Q: What does RPBE give for WHf3O8 [Cmmm]?
A: The mean atomic volume is 13 A^3/atom.

Task: estimate the r2SCAN result for bcc In.
Answer: density of states within about 0.2 eV of the Fermi energy 0.441 states/eV per atom, mean Fermi speed 15.83 10⁵ m/s, C11 37.35 GPa, C12 42.26 GPa and C44 6.53 GPa

Q: What does PBEsol give for In2Ca3Sb4 [Pnnm, No. 58]?
A: The density is 5.160 g/cm³, the ⟨d_NN⟩ is 2.952 Å, the a-axis length is 6.777 Å, the unit cell dimension b is 16.84 Å, the unit cell dimension c is 4.721 Å and the Sb-site bond distance averaged over the first neighbor shell is 3.119 Å.

Q: What does PBE+D3(BJ) give for alpha-SnO ((001) in-plane biaxial strain of +1.6%)?
A: The a-axis length is 3.899 Å, the unit cell dimension c is 4.694 Å, the density is 6.269 g/cm³, the ⟨d_NN⟩ is 2.259 Å, the distance from tin to the closest atom in its first coordination shell is 2.259 Å and the first-shell Sn bond distance (max.) is 2.259 Å.
As measured, unstrained SnO (litharge type (B10), P4/nmm) has a = 3.802, c = 4.836 Å (299 K). As measured, unstrained SnO (tP4, P4/nmm) has a density of 6.45 g/cm³.

Q: What does PBEsol give for 4H-SiC [P63mc] (started as P63mc) (remark: doubtful: it includes the strain energy of another functional's geometry)?
A: The enthalpy of formation is -0.3 eV per atom.
Experiment gives SiC (P63mc) a formation enthalpy of -66.6 kJ/mol (4H).

Task: estimate the PBE result for KSnAs [P63mc] (remark: doubtful: it includes the strain energy of another functional's geometry).
Answer: enthalpy of formation -0.4 eV per atom

Task: estimate the TPSS result for CuMgO2 [R-3m, No. 166] (remark: doubtful: it includes the strain energy of another functional's geometry).
Answer: energy difference ΔE with respect to the Pm phase -89.42 meV/atom

Q: What does PBE give for BAl3P2As2 [Pmm2] (remark: doubtful)?
A: The static k value is 12.

Task: estimate the SevenNet-0 (machine-learned potential) result for Ba2SrIrO6 [Fm-3m] (remark: not the ground state).
Answer: mean atomic volume 16 A^3/atom
Experimentally, Ba2SrIrO6 (R-3m) has a volume of 15.63 Å³/atom (298 K, diffraction).

Task: estimate the PBE+D4 result for MgH4ZnO4 [P2/m] (+1.2% biaxial strain in the (100) plane).
Answer: strain energy 1.418 meV/atom and average in-plane stress (tensile positive) 2.255 GPa

Q: What does LDA give for TaAlCo6 [P-6m2]?
A: The magnetization M is 0.7 μB per atom.

Task: estimate the PBEsol result for ilmenite-type NbLiO3 [R-3, No. 148].
Answer: theoretical energy gap 3.8 eV
In the lab, NbLiO3 (R3c) shows an optical gap of 3.9 eV (single crystal, 298 K, approximate, absorption edge near 320 nm, undoped, unreduced).

Q: What does PBE+D3(BJ) give for Zn2CdS3 [Imm2, No. 44] ((100) in-plane biaxial strain of +1%)?
A: The theoretical E_g (direct) is 1.429 eV.

Q: What does MACE-MPA-0+D3(BJ) (machine-learned potential) give for delafossite TaAgN2?
A: The C44 is 34.16 GPa, the Hill-averaged Poisson ratio is 0.330, the longitudinal sound speed in the polycrystalline material is 5.208 km/s, the speed of sound (shear waves, polycrystal) is 2.622 km/s and the Debye temperature (elastic) is 367.8 K.

Q: What does PBEsol give for 6H-ZnSe (initial space group P63mc)?
A: The theoretical energy gap is 1.2 eV.
Measurements on ZnSe (sphalerite, F-43m) find a band gap of 2.58 eV (at Γ).

Task: estimate the PBE result for monoclinic ZrLi2O3 [C2/c, No. 15] ((001) in-plane biaxial strain of +0.5%).
Answer: first-shell Li bond distance (max.) 2.456 Å and strain along the (001) plane normal -0.206 %

Task: estimate the PBE result for In2Ca2O5 [Ima2, No. 46].
Answer: m_e* 0.33 m_e

Task: estimate the HSE06@PBE result for GeO2 [P6322, No. 182].
Answer: theoretical energy gap 5.2 eV
In experiments on GeO2 (amorphous), the optical gap is 5.63 eV.

Q: What does GLLB-SC give for In3AlN4 [Pm]?
A: The hole effective mass m_h* harmonically averaged over directions is 0.275 m_e.

Q: What does rev-vdW-DF2 give for Ge2Ti2Te5 [P-3m1, No. 164]?
A: The enthalpy of formation is -0.3 eV per atom.

Task: estimate the PBEsol result for C14 Laves phase Cd2Ca.
Answer: mean atomic volume 24 A^3/atom

Q: What does PBE give for ordered GaSb0.5As0.5 [P3m1, No. 156] ((0001) in-plane biaxial strain of +1%)?
A: The strain energy is 1.742 meV/atom and the average in-plane stress (tensile positive) is 1.126 GPa.

Q: What does PET-OMat-S (machine-learned potential) give for TaTiC2 [R-3m, No. 166]?
A: The mean atomic volume is 11 A^3/atom.

Q: What does r2SCAN give for LaTiNO2 [Pmma]?
A: The m_e* is 0.50 m_e.

Task: estimate the PBEsol result for ordered Al0.5Ga0.5As [Pmn21, No. 31].
Answer: density 4.452 g/cm³ and ⟨d_NN⟩ 2.458 Å

Task: estimate the PET-OMat-S (machine-learned potential) result for Zn2MgO3 [Cmc21, No. 36] (+1.6% [010] uniaxial strain).
Answer: mean atomic volume 12 A^3/atom

Task: estimate the PET-MAD-S 1.6 (machine-learned potential) result for Sn2NF4Cl [Pmmm, No. 47].
Answer: bulk elastic modulus 78 GPa

Q: What does PW91 give for a sheet of ScFeCl6 (-1% biaxial strain in its plane) (remark: doubtful)?
A: The hole effective mass m_h* harmonically averaged over directions is 3.839 m_e.

Q: What does PBEsol give for Sr2HfSnO6 [P4/m]?
A: The a-axis length is 5.695 Å, the unit cell dimension c is 4.140 Å, the density is 7.031 g/cm³, the ⟨d_NN⟩ is 2.167 Å, the distance from strontium to the closest atom in its first coordination shell is 2.616 Å and the first-shell Sr bond distance (max.) is 2.847 Å.

Task: estimate the PBE result for ordered Si0.5Sn0.5 [Pmma, No. 51] ((001) in-plane biaxial strain of +1.5%).
Answer: first-shell Sn bond distance (max.) 2.806 Å and strain along the (001) plane normal -1.249 %

Task: estimate the PBEsol result for forsterite (Mg2SiO4) (-1.6% [100] uniaxial strain).
Answer: theoretical E_g (direct) 4.715 eV
When unstrained Mg2SiO4 (forsterite, Pnma) is measured, the band gap is 8.8 eV.

Task: estimate the SevenNet-0 (machine-learned potential) result for Ge2HfZrO6 [R3m, No. 160].
Answer: Hill-averaged shear modulus G_H 37.42 GPa, E_Hill 99.27 GPa, C11 186.5 GPa, C12 99.78 GPa, C13 58.76 GPa and C33 106.4 GPa